First-principles data

Compound, Space group, Case, Method, Remark, Result, expt.
Ag-Al compound Ag2Al3, C2/m, -, r²SCAN, -, calculated band gap 0.00 eV, -
Nb2CrRuN2, P4mm, "(110) surface, 4.3 Å film", MACE-MPA-0 (machine-learned potential), -, surface energy 1.83 J/m2, -
Ge3As2P, C2/m, -, rVV10, -, volume 23.7 Å³/atom, -
Sc8As3Te3Se, R-3m, "neutral Te vacancy, 30-atom cell, from the pure elements", SCAN+rVV10, doubtful: it includes the strain energy of another functional's geometry, formation energy 3.58 eV, -
strontium rhodium arsenide SrRh6As4, P-6m2, "neutral Rh vacancy (11-fold site), 33-atom supercell", HSE12s, -, density of states within about 0.4 eV of the Fermi level 0.354 states/eV per atom, -
Ag-Ga-Sn compound Ag9Ga2Sn16, Cm, large pair separation, HSE, -, density of states within about 0.4 eV of the Fermi level 0.347 states/eV per atom, -
CuBiSF2 (100) surface, Cmcm, 7.7 Å thin film, HSEsol, -, electron affinity 3.15 eV, -
ZrTa8Nb2, -, "(001) film, about 7 Å thick (on the ordered crystal's own axes)", HISS, -, calculated band gap 0.00 eV, -
strontium platinum palladium silicide Sr2PtPd3Si4, C222, -, r²SCAN, -, density of states within about 0.4 eV of the Fermi level 0.444 states/eV per atom, -
ordered Zr0.25Ti0.75V2, P3m1, "Hf replacing vanadium (site 1 of 4), sublattice concentration 1/24", r²SCAN, -, lattice constant a 5.100 Å; lattice constant c 8.190 Å; mean distance from the doped site to its 6 nearest neighbours 2.662 Å; change in volume per atom 1.588 %, -
AuCu2SbS4, I-42m, -, MS-PBEl, -, calculated widest gap near the Fermi level 0.749 eV; calculated gap between filled and empty levels 0.000 eV, -
scandium sulfide Sc5S2, C2/c, "(001) slab, 9.3 Å thin film", HSE12s, doubtful: it includes the strain energy of another functional's geometry, surface energy 1.31 J/m2, -
aluminum boride AlB2, P6/mmm, "Hf replacing Al, sublattice concentration 1/18", r²SCAN+SOC, -, density of states within about 0.4 eV of the Fermi level 0.104 states/eV per atom, -
Sr-Ga compound SrGa6, P4/mmm, "neutral Ga vacancy (3-fold site), in the gallium-rich limit, using a cell of 28 atoms", r²SCAN, doubtful: it includes the strain energy of another functional's geometry, formation energy 1.18 eV, -
Pt-Ag compound Pt2Ag3, P2/m, "neutral interstitial C atom, in the silver-rich limit, using a cell of 40 atoms", r²SCAN+SOC, doubtful: it includes the strain energy of another functional's geometry, formation energy 1.44 eV, -
cesium manganese selenide Cs2MnSe2, Ibam, "neutral Se self-interstitial, 30-atom supercell", r²SCAN+rVV10, not the ground state, net spin moment of the cell 30 μB; largest spin moment on one atom 4.436 μB, -
Ca-Rh-Al compound CaRhAl11, P-1, "neutral Al self-interstitial, relative to the pure elements, supercell of 26 atoms", HSE, doubtful: it includes the strain energy of another functional's geometry, formation energy 2.66 eV, -
magnesium tantalum nitride Mg2TaN3, C2/c, "Si replacing N (next to 3 Mg and 2 Ta), sublattice concentration 1/24", HSE, doubtful, calculated widest gap near the Fermi level 0.885 eV, -
lanthanum oxide LaO2, Immm, -, DD-PBE0, -, calculated widest gap near the Fermi level 5.415 eV; calculated gap between filled and empty levels 5.415 eV, -
Nb-Ru compound Nb2Ru, P-3m1, "(10-10) slab, 7.8 Å thin film", MS1, doubtful: it includes the strain energy of another functional's geometry, surface energy 2.82 J/m2, -
Zr4ZnGa, P4/mcc, "neutral Zn-on-Zr antisite, 24-atom cell, from the pure elements", GGA-PBEsol, -, formation energy 0.85 eV, -
Sc6Te5BrS6, Imm2, middle impurity pair, r²SCAN, -, lattice constant a 10.43 Å; lattice constant b 11.86 Å; lattice constant c 15.15 Å; shortest distance between the two Br atoms 3.738 Å, -
V-Pt compound VPt, P4/mmm, "(110) slab, 13.2 Å thin film", HSE, -, work function 4.71 eV, -
Sc-Fe-Al compound ScFe4Al8, I4/mmm, -, GGA-PBEsol, -, density of states within about 0.4 eV of the Fermi level 0.575 states/eV per atom; spin polarisation near the Fermi level -20.92 %; largest spin moment on one atom 1.340 μB, "ordered moment 1.19 μB (single crystal, for Fe, 8 K, single-crystal neutron diffraction)"